Simulation summary

Within r2SCAN, HfPtScTc (F-43m, No. 216) is found to have a total magnetic moment per atom of 0.0 μ_B/atom.
YCo2B2 (I4/mmm) was studied in r2SCAN, where its V/N equals 12 Å³ per atom. Experiment gives YCo2B2 (I4/mmm) a volume of 11.84 Å³/atom (diffraction).
Within r2SCAN, Ca₂H₆Ni (Fm-3m, No. 225) is found to have a V/N of 10 Å³ per atom.
In₄Sn (R3m, No. 160) (wavelength: 633, thickness: 10) was studied in r2SCAN, from the optical spectrum, where its free-carrier plasma energy equals 8.49 eV.
ordered TlI₁.₅Br₀.₅ (P4/mmm, No. 123) was studied in r2SCAN+rVV10, where its frequency of the lowest Γ-point optical mode equals 5 cm-1 and its highest zone-centre vibrational frequency including the LO shift equals 176 cm-1.
Within vdW-DF-cx, Ba₃BrNaS₃ (R3m, No. 160) is found to have a mass density of 3.83 g/cm^3 and an energy relative to competing phases of 76 meV/atom.
PbCl4 (P-43m) was studied in r2SCAN+rVV10, where its V/N equals 30 Å³ per atom. When PbCl4 (C2/c) is measured, the volume is 30.40 Å³/atom (150 K, diffraction).
Within HSE06+D3, alpha-manganese sulfide (Fm-3m, No. 225) is found to have a total magnetic moment per atom of 0.0 μ_B/atom.